Simulation summary

- LiO (space group P42/mnm): BLYP (remark: without LO-TO splitting) highest Γ-point phonon frequency 811 cm^-1; vs experiment: LiO (P63/mmc): highest zone-centre phonon 790 cm⁻¹ (powder, Raman)
- Al2NP (space group P3m1), under an applied pressure of 5 GPa: vdW-DF2 V/N 15.5 Å^3/atom